{"compound": "B1 Li2 Pd3", "space_group": "P4_332", "method": "optB86b-vdW", "lattice constant a [Å]": 6.778, "experiment": "a = 6.753 Å (diffraction)"}
{"compound": "ferroelectric LiNbO3", "method": "DFT (LDA)", "lattice constant a [Å]": 5.067, "unit-cell parameter c [Å]": 13.688, "experiment": "a = 5.147, c = 13.856 Å (trigonal, distorted ilmenite type, single crystal)"}
{"compound": "monoclinic Ga2S3", "method": "revPBE+D3", "lattice constant a [Å]": 10.976, "unit cell dimension b [Å]": 6.335, "unit-cell parameter c [Å]": 6.991, "β angle [degrees]": 120.98, "experiment": "a = 11.127, b = 6.412, c = 7.038 Å (monoclinic alpha'-Ga2S3, 300 K, powder XRD, on the paper's own axes)"}
{"compound": "orthorhombic Ag2CrO4", "method": "BLYP", "remark": "it relaxed far from the starting structure", "lattice constant a [Å]": 10.703, "unit cell dimension b [Å]": 7.114, "unit-cell parameter c [Å]": 5.770, "experiment": "a = 10.063, b = 7.029, c = 5.54 Å (diffraction, on the paper's own axes)"}
{"compound": "alpha-LaC2", "method": "r2SCANh", "lattice constant a [Å]": 3.953, "unit-cell parameter c [Å]": 6.563, "experiment": "a = 3.935, c = 6.571 Å (α, tetragonal CaC2 type)"}
{"compound": "B1 Ni3", "space_group": "Pnma", "method": "r2SCAN+D4", "lattice constant a [Å]": 5.125, "unit cell dimension b [Å]": 6.539, "unit-cell parameter c [Å]": 4.324, "experiment": "a = 5.222, b = 6.617, c = 4.392 Å (293 K, diffraction, on the paper's own axes)"}
{"compound": "Ti2Ga", "space_group": "P63/mmc", "method": "HSE06+D3", "lattice constant a [Å]": 4.434, "unit-cell parameter c [Å]": 5.369, "experiment": "a = 4.51, c = 5.5 Å (Ni2In type, approximate composition, X-ray diffraction)"}
{"compound": "iseite (Mn2Mo3O8)", "method": "AM05", "lattice constant a [Å]": 5.758, "unit-cell parameter c [Å]": 10.129, "experiment": "a = 5.795 Å (Zn2Mo3O8 type, hexagonal)"}
{"compound": "K2EuGeSe5", "space_group": "P21/c", "method": "AM05", "lattice constant a [Å]": 11.816, "unit cell dimension b [Å]": 9.949, "unit-cell parameter c [Å]": 8.805, "β angle [degrees]": 89.79}
{"compound": "trigonal CsNO3", "method": "DFT-PBE", "lattice constant a [Å]": 11.206, "unit-cell parameter c [Å]": 7.917, "experiment": "a = 10.95, c = 7.8 Å (diffraction)"}
{"compound": "Tl2CeP2S7", "space_group": "P21/c", "method": "revPBE", "remark": "it relaxed far from the starting structure", "lattice constant a [Å]": 10.245, "unit cell dimension b [Å]": 6.893, "unit-cell parameter c [Å]": 22.980, "β angle [degrees]": 112.02}
{"compound": "ε-Cu3Sn", "space_group": "Cmcm", "method": "LAK", "lattice constant a [Å]": 5.607, "unit cell dimension b [Å]": 48.832, "unit-cell parameter c [Å]": 4.379, "experiment": "a = 5.519, b = 47.768, c = 4.332 Å (293 K, diffraction, on the paper's own axes)"}
{"compound": "α-Sr3(PO4)2", "space_group": "R-3m", "method": "MS2", "lattice constant a [Å]": 5.380, "unit-cell parameter c [Å]": 19.832, "experiment": "a = 5.389, c = 19.79 Å (rhombohedral, hexagonal axes)"}
{"compound": "Cu2 O5 S1", "space_group": "C2/m", "method": "AM05", "lattice constant a [Å]": 9.395, "unit cell dimension b [Å]": 6.340, "unit-cell parameter c [Å]": 7.845, "β angle [degrees]": 123.69, "experiment": "a = 9.355, b = 6.312, c = 7.628 Å (monoclinic dolerophanite, C2/m setting, x-ray diffraction, on the paper's own axes)"}
{"compound": "high-temperature Ru2Ge3", "method": "HSE06+D3", "lattice constant a [Å]": 5.646, "unit-cell parameter c [Å]": 9.099, "experiment": "a = 5.709 Å (tetragonal Ru2Si3 type, x-ray diffraction)"}
{"compound": "Eu2 O12 W3", "space_group": "C2/c", "method": "PBE+U", "lattice constant a [Å]": 7.835, "unit cell dimension b [Å]": 11.643, "unit-cell parameter c [Å]": 11.617, "β angle [degrees]": 109.73}
{"compound": "pyrite-type NiS2", "space_group": "Pa-3", "method": "rVV10", "lattice constant a [Å]": 5.711, "experiment": "a = 5.69 Å (pyrite, single crystal)"}
{"compound": "tetragonal Mn2B", "method": "HSE06+D3", "lattice constant a [Å]": 5.327, "unit-cell parameter c [Å]": 4.621, "experiment": "a = 5.15, c = 4.21 Å (CuAl2 type (C16))"}
{"compound": "cubic BaTiO3", "space_group": "Pm-3m", "method": "DFT (r2SCAN)", "lattice constant a [Å]": 3.994, "experiment": "a = 4.01 Å (cubic perovskite, just above 120 C)"}
{"compound": "Mn7 O12 Si1", "space_group": "I4_1/acd", "method": "HSEsol", "lattice constant a [Å]": 9.356, "unit-cell parameter c [Å]": 18.515, "experiment": "a = 9.432, c = 18.703 Å (cell quoted from de Villiers)"}
{"compound": "hexagonal close-packed Os", "method": "revPBE", "lattice constant a [Å]": 2.761, "unit-cell parameter c [Å]": 4.356, "experiment": "a = 2.74, c = 4.32 Å (hcp, 298 K)"}
{"compound": "In2 Na2 S6 Si1", "space_group": "Cc", "method": "r2SCAN+D4", "lattice constant a [Å]": 12.066, "unit cell dimension b [Å]": 7.790, "unit-cell parameter c [Å]": 12.245, "β angle [degrees]": 108.63}
{"compound": "2H-WSe2", "method": "DFT (r2SCAN)", "lattice constant a [Å]": 3.318, "unit-cell parameter c [Å]": 13.751, "experiment": "a = 3.282, c = 12.96 Å (2H hexagonal, quoted from earlier work)"}
{"compound": "zinc-blende GaN", "space_group": "F-43m", "method": "RPBE", "lattice constant a [Å]": 4.584, "experiment": "a = 4.5 Å (zincblende, 298 K)"}
{"compound": "CdCl2-type NiI2", "space_group": "R-3m", "method": "PBE+U", "lattice constant a [Å]": 4.015, "unit-cell parameter c [Å]": 23.000, "experiment": "a = 3.927 Å (CdCl2 type)"}
{"compound": "LuAu2", "space_group": "I4/mmm", "method": "OFR2", "lattice constant a [Å]": 3.625, "unit-cell parameter c [Å]": 8.850, "experiment": "a = 3.623, c = 8.875 Å (MoSi2 type)"}
{"compound": "Ba3 Ni1 O9 Ta2", "space_group": "P-3m1", "method": "DFT-PBEsol", "lattice constant a [Å]": 5.715, "unit-cell parameter c [Å]": 7.034, "experiment": "a = 5.755, c = 7.075 Å (diffraction)"}
{"compound": "FeB-type MnB", "space_group": "Pnma", "method": "optB88-vdW", "lattice constant a [Å]": 5.460, "unit cell dimension b [Å]": 2.978, "unit-cell parameter c [Å]": 4.113, "experiment": "a = 5.56, b = 2.977, c = 4.145 Å (diffraction, on the paper's own axes)"}
{"compound": "As1 Cl1 Hg3 S4", "space_group": "P6_3mc", "method": "B3LYP", "remark": "it relaxed far from the starting structure", "lattice constant a [Å]": 7.631, "unit-cell parameter c [Å]": 10.701, "experiment": "a = 7.451, c = 9.003 Å (hexagonal)"}
{"compound": "La2 S5 Zr1", "space_group": "Pnma", "method": "HSEsol", "lattice constant a [Å]": 11.366, "unit cell dimension b [Å]": 8.170, "unit-cell parameter c [Å]": 7.323, "experiment": "a = 11.478, b = 8.201, c = 7.38 Å (100 K, diffraction, on the paper's own axes)"}
{"compound": "Bi2ZnB2O7", "space_group": "Pba2", "method": "vdW-DF3-opt2", "lattice constant a [Å]": 10.845, "unit cell dimension b [Å]": 10.979, "unit-cell parameter c [Å]": 4.918, "experiment": "a = 10.823, b = 11.016, c = 4.884 Å (293 K, diffraction, on the paper's own axes)"}
{"compound": "rock-salt GdAs", "method": "r2SCAN0", "lattice constant a [Å]": 5.897, "experiment": "a = 5.854 Å"}